HfTiSn2S5Se3 (Pm) / r2SCAN+D3(BJ) / density of states N(E) averaged over approximately E_F ± 0.4 eV: 0.171 states/eV per atom / Ti₂Sn₂S₅Se₃–Hf₂Sn₂S₅Se₃ mixing energy (Pm endmembers as reference): -2.760 meV per atom
Pt₈Ti (I4/mmm, #139), Va(Pt)[0] (next to 10 Pt and 2 Ti), 27-site supercell / DFT-PBE / density of states N(E) averaged over approximately E_F ± 0.4 eV: 0.812 states/eV per atom
ZnCo₃Si₅ (P3m1, #156), Co(Zn)[0], 36-site supercell / AM05 / density of states N(E) averaged over approximately E_F ± 0.4 eV: 0.514 states/eV per atom / spin polarization around the Fermi energy: -1.32 % / maximum spin magnetic moment on a single atom: 0.248 μ_B
AgLi (P3m1, #156), Va(Ag)[0] (site 2 of 2), 36-site supercell / BLYP / density of states N(E) averaged over approximately E_F ± 0.4 eV: 0.340 states/eV per atom
WNbS₂Te₂ (P3m1, #156), Ta(Nb), 11.1% Ta substitution / PBE+D3(BJ) (remark: doubtful: the cells may differ in a second way, such as a distortion that only some of them made, so their differences needn't come from the stated change) / density of states N(E) averaged over approximately E_F ± 0.4 eV: 0.418 states/eV per atom
Zr2TiNb3 (P-6m2) / DFT-PBEsol / density of states N(E) averaged over approximately E_F ± 0.4 eV: 1.297 states/eV per atom
B2 RuAl (Pm-3m), neutral Al-on-Ru antisite, 32-atom cell / WC / density of states N(E) averaged over approximately E_F ± 0.4 eV: 0.636 states/eV per atom
B2 PdAl (Pm-3m), neutral Al-on-Pd antisite, 32-atom cell / DFT-PBE / density of states N(E) averaged over approximately E_F ± 0.4 eV: 0.303 states/eV per atom
GaZrH₃ (C2/c, #15), N(H) (next to 2 Ga, 2 H and 1 Zr), 1 in every 18 substituted / DFT-PBEsol / density of states N(E) averaged over approximately E_F ± 0.4 eV: 0.234 states/eV per atom
Ga₃AlAs₄ (Pm3̄m, #221), As(Al)[0], 32-site supercell / rSCAN / density of states N(E) averaged over approximately E_F ± 0.4 eV: 0.458 states/eV per atom
NbTaN₂ (Imm2, #44), Va(Ta)[0], 32-site supercell / DFT (LDA) / density of states N(E) averaged over approximately E_F ± 0.4 eV: 0.222 states/eV per atom
A15 niobium-tin (Pm3̄n, #223), Bi(Sn), 1 in every 8 substituted / r2SCAN+rVV10 (remark: doubtful) / density of states N(E) averaged over approximately E_F ± 0.4 eV: 0.946 states/eV per atom
Mg2Pr (Fd-3m) / DFT-PBE / density of states N(E) averaged over approximately E_F ± 0.4 eV: 2.303 states/eV per atom / spin polarization around the Fermi energy: 61.64 % / maximum spin magnetic moment on a single atom: 2.376 μ_B [experimental value: ordered moment 2 μB (for Pr, neutron powder diffraction)]
Al₃PtNiRu (C2/m, #12) / DFT (r2SCAN) / density of states N(E) averaged over approximately E_F ± 0.4 eV: 0.355 states/eV per atom / RuNi₂Al₃–RuPt₂Al₃ mixing energy (Cmmm endmembers as reference): 7.280 meV per atom
zirconium trichloride (P6₃/mcm, #193) / DFT (LDA) / density of states N(E) averaged over approximately E_F ± 0.4 eV: 0.286 states/eV per atom
BaSrNb2O6 (P4/mmm), neutral O vacancy (site 2 of 3), 30-atom cell / DFT-PBEsol / density of states N(E) averaged over approximately E_F ± 0.4 eV: 0.279 states/eV per atom
Al₃PdHf₂ (R3̄m, #166), Ag(Pd), 1 in every 4 substituted / DFT-PBE / density of states N(E) averaged over approximately E_F ± 0.4 eV: 0.773 states/eV per atom
W₅HfN₆ (P3̄1m, #162) / DFT-PBE / density of states N(E) averaged over approximately E_F ± 0.4 eV: 0.420 states/eV per atom
MoFePSb (Pm, #6), W(Mo) (site 2 of 2), 25% W substitution / DFT (r2SCAN) / density of states N(E) averaged over approximately E_F ± 0.4 eV: 0.635 states/eV per atom / spin polarization around the Fermi energy: -14.96 % / net μ_spin per cell: 5.537 μ_B / maximum spin magnetic moment on a single atom: 1.785 μ_B
TaFeLaKO₆ (P4mm, #99) / DFT (LDA) (remark: not the ground state) / density of states N(E) averaged over approximately E_F ± 0.4 eV: 0.322 states/eV per atom / spin polarization around the Fermi energy: -50.54 % / maximum spin magnetic moment on a single atom: 2.376 μ_B
CoFeTa₉S₆ (P6̄, #174) / DFT-PBEsol (remark: doubtful) / density of states N(E) averaged over approximately E_F ± 0.4 eV: 0.522 states/eV per atom
Ti₃Se₄Te₂ (P3̄m1, #164) / r2SCAN+rVV10 / density of states N(E) averaged over approximately E_F ± 0.4 eV: 0.354 states/eV per atom
AlGa₃N₃As (P3m1, #156), Va(Ga)[0] (next to 3 N), 32-site supercell / revPBE / density of states N(E) averaged over approximately E_F ± 0.4 eV: 0.144 states/eV per atom
HfTi2VO8 (Cmm2), neutral O vacancy (site 4 of 4), 24-atom cell / DFT-PBEsol / density of states N(E) averaged over approximately E_F ± 0.4 eV: 0.316 states/eV per atom / spin polarization around the Fermi energy: 81.04 % / net μ_spin per cell: 4 μ_B / maximum spin magnetic moment on a single atom: 1.203 μ_B
PdTiGe (P6̄2m, #189) / DFT-PBE / density of states N(E) averaged over approximately E_F ± 0.4 eV: 0.615 states/eV per atom
Ti₂ZrC₃ (P3̄m1, #164), Va(C)[0] (next to 3 Ti and 3 Zr), 24-site supercell / optB86b-vdW / density of states N(E) averaged over approximately E_F ± 0.4 eV: 0.251 states/eV per atom
PdPt₂TiSi₄ (Pm, #6), Sb(Si) (site 1 of 4), 12.5% Sb substitution / revPBE / density of states N(E) averaged over approximately E_F ± 0.4 eV: 0.533 states/eV per atom
Mo₂TaTiSi₈ (C222, #21), Ga(Si) (next to 3 Mo, 5 Si, 1 Ta and 1 Ti), 6.25% Ga substitution / optB88-vdW / density of states N(E) averaged over approximately E_F ± 0.4 eV: 0.368 states/eV per atom
CdSr₃Ge₄Si (Cm, #8) / DFT (r2SCAN) / density of states N(E) averaged over approximately E_F ± 0.4 eV: 0.194 states/eV per atom
orthorhombic platinum silicide (Pnma, #62), Ptᵢ[0], 32-site supercell / DFT-PBEsol / density of states N(E) averaged over approximately E_F ± 0.4 eV: 0.243 states/eV per atom
TaTiSi₄ (Amm2, #38), Ge(Si) (site 4 of 4), 12.5% Ge substitution / DFT-PBEsol / density of states N(E) averaged over approximately E_F ± 0.4 eV: 0.436 states/eV per atom
NiCoV₂Si₂ (P4̄m2, #115), Nb(V), 1 in every 8 substituted / DFT (r2SCAN) (remark: doubtful) / density of states N(E) averaged over approximately E_F ± 0.4 eV: 0.493 states/eV per atom / spin polarization around the Fermi energy: 75.99 %